{"formula": "Ba5O15W4", "sg": "P6_3/mmc, No. 194", "xc": "r²SCAN+rVV10", "shear modulus [GPa]": 60, "Young's modulus [GPa]": 156}
{"formula": "HfOS", "sg": "P213", "xc": "r2SCAN", "shear modulus [GPa]": 65, "Young's modulus [GPa]": 170}
{"formula": "O4PtZn2", "sg": "Imma, No. 74", "case": "(100) facet", "xc": "r2SCAN", "surface energy [J/m²]": 1.46}
{"formula": "Zr2GaN", "sg": "P63/mmc", "case": "(20-21) surface", "xc": "r2SCAN", "surface energy [J/m²]": 1.71}
{"formula": "tin dioxide", "sg": "P2_1/c, No. 14", "case": "(011) facet", "xc": "r²SCAN+rVV10", "ionization potential [eV]": 7.41, "measured": "SnO2 (rutile, P42/mnm): ionisation energy = 8.5 eV"}
{"formula": "As3HMo3Na4", "sg": "P6_3/m, No. 176", "xc": "r²SCAN+rVV10", "density [g/cm³]": 4.70, "energy above competing phases [meV/atom]": 60, "cohesive energy [eV/atom]": 3.42}
{"formula": "B5LiTa4", "sg": "Cmcm, No. 63", "case": "(010) facet", "xc": "r2SCAN", "work function [eV]": 4.00}
{"formula": "CsMgAlS3", "sg": "C2221", "xc": "r²SCAN+rVV10", "net moment [μB per atom]": 0.00}